Simulation summary

rocksalt LaAs, under 3 GPa pressure
functional: DFT-PBE
remark: without LO-TO splitting
highest optical phonon frequency at Γ: 134 1/cm

NiAs-type AuSn, under 4 GPa pressure
functional: MACE-MPA-0 (machine-learned potential)
atomic volume: 22.8 A^3/atom
observed: AuSn (P63/mmc) at ambient pressure: volume = 22.35 Å³/atom (diffraction)

fluorite-type Al2Cu
functional: rev-vdW-DF2
bulk modulus K: 94 GPa
observed: Al2Cu (I4/mcm): bulk modulus = 117 GPa (powder, equation of state fit)

cubic VC
functional: AM05
ΔH_f: -0.53 eV atom⁻¹
observed: formation enthalpy = -101.9 kJ/mol (NaCl type)

SnSi2 (space group No. 119)
functional: DFT-PBEsol
Debye temperature from elastic constants: 375.9 K

MoSeTe (space group No. 186), under biaxial strain of +1% in the (0001) plane, other dimensions fixed
functional: PBE+D3(BJ)
lowest zone-centre optic mode frequency (negative when imaginary): 29.63 1/cm

Co7PtPd6 (space group No. 123), under 16 GPa pressure
functional: DFT-PBEsol
relative volume change: -6.198 %

alpha-Ti
functional: vdW-DF-cx
N(E) within ~0.2 eV of E_F: 1.104 states/eV per atom
Fermi velocity averaged over the Fermi surface: 2.748 10⁵ m/s